Calculated properties

[r2SCAN+D3(BJ)] C18H16N4O2 (P-1), at 2 GPa: calculated E_g = 1.62 eV
[HSE06] LaZrSbO₆ (P312, trigonal): calculated E_g = 4.99 eV
[HSE06] KPN₂ (Fd3̄m, cubic): calculated E_g = 3.89 eV
[r²SCAN] cesium hexafluorouranate(V) (R3̄, rhombohedral): calculated E_g = 2.13 eV
[PBEsol] SnGeSi₇C₃ (Cm, monoclinic), -3% (001) biaxial strain: calculated E_g = 0.00 eV
[PBEsol+D3] H₈NC₃Cl (P2₁/c, monoclinic), +1.2% [010] uniaxial strain: calculated E_g = 5.80 eV
[vdW-DF2] SiCl3 (R-3): calculated E_g = 4.64 eV
[vdW-DF3-opt2] Cs₂YBiS₄ (P2/m, monoclinic): calculated E_g = 1.98 eV
[OFR2] A15 Zr₃Au, +3% biaxial (111) strain at constant perpendicular cell length: calculated E_g = 0.00 eV; vs measured: unstrained Zr3Au (Pm-3n): band gap 0 eV (a metal, no gap)
[LDA] Pb₅S₂I₆ (C2/m, monoclinic): calculated E_g = 1.61 eV; vs measured: optical gap 2.0 eV (approximate value, reflection spectra)
[PBEsol] CrSbS2 (C2/m) (remark: doubtful: it relaxed to a cell whose proportions differ from the given one's by over 8%): calculated E_g = 0.00 eV
[DSH] alpha-UH₂O₄: calculated E_g = 5.96 eV